First-principles data

Ni2BaAs2 in C2/m, (001) face, 3.9 Å film by GGA-PBE -> E_vac − E_F 4.32 eV
Cu3Co in P4/mmm, (110) face, 7.0 Å film by RPBE -> E_vac − E_F 4.32 eV
Cu, (311) face, 4.3 Å film by GGA-PBE -> E_vac − E_F 4.22 eV [experiment: work function = 4.42 eV ((311) face)]
TaVC2 in P4/mmm, (110) face, 6.5 Å film by GGA-PBE -> E_vac − E_F 3.76 eV
WNbTe4 in Cm, two-dimensional structure, 2 layers by vdW-DF-C09 -> E_vac − E_F 5.12 eV
GaInSe2, neutral gallium vacancy in a sheet, 32-atom cell by TPSS -> E_vac − E_F 5.73 eV
HfCd in P4/nmm, (110) surface, 8.6 Å film by GGA-PBEsol -> E_vac − E_F 3.82 eV
ZrHfC2 in P4/mmm, (110) face, 7.0 Å film by DFT-LDA -> E_vac − E_F 4.23 eV